Computed values

Pb$_{4}$S$_{3}$Se (P-1, #2), neutral $\mathrm{Se_{S}}$ center (site 2 of 4), cell size N$_{atoms}$ = 32 by HSE06 => calculated largest energy gap near the Fermi level 0.839 eV, calculated HOMO-LUMO gap 0.839 eV
SrMnF$_{6}$ (R-3m, #166), $\mathrm{S_{F}}$ center, 1 of 24 replaced by HSE06 (remark: doubtful: the run may have ended in a false, metastable or unconverged electronic or spin state) => calculated largest energy gap near the Fermi level 2.471 eV, calculated HOMO-LUMO gap 2.471 eV, total spin magnetic moment of the cell 13 μ_B
Mg2Cd4SSe5 (Pm) by r2SCAN0 => calculated largest energy gap near the Fermi level 3.063 eV, calculated HOMO-LUMO gap 3.063 eV
BiAlB$_{2}$O$_{6}$ (C2, #5), $\mathrm{F_{O}}$ center (site 2 of 3), 1 of 24 replaced by HSE06 => calculated largest energy gap near the Fermi level 3.228 eV, calculated HOMO-LUMO gap 1.860 eV, total spin magnetic moment of the cell 1 μ_B, maximum spin magnetic moment on a single atom 0.167 μ_B
BaTiSe$_{3}$ (P3m1, #156), $\mathrm{As_{Se}}$ center (9-fold site), with 11.1% arsenic by WC => calculated largest energy gap near the Fermi level 0.402 eV, calculated HOMO-LUMO gap 0.000 eV [experiment: undoped BaTiSe3 (P31c): band gap = 0.2 eV (lowest absorption edge in polarised infrared transmission)]
RaGaAs (P3m1, #156), neutral $\mathrm{As_{Ga}}$ center, cell size N$_{atoms}$ = 27 by HSE06 => calculated largest energy gap near the Fermi level 0.491 eV, calculated HOMO-LUMO gap 0.491 eV
InAl4PAs4 (R3m), Se substituting for As (site 3 of 4), 1 in 16 by PBEsol => calculated largest energy gap near the Fermi level 0.673 eV, calculated HOMO-LUMO gap 0.000 eV
monoclinic LaTaO$_{4}$ by PBE0 => calculated largest energy gap near the Fermi level 5.864 eV, calculated HOMO-LUMO gap 5.864 eV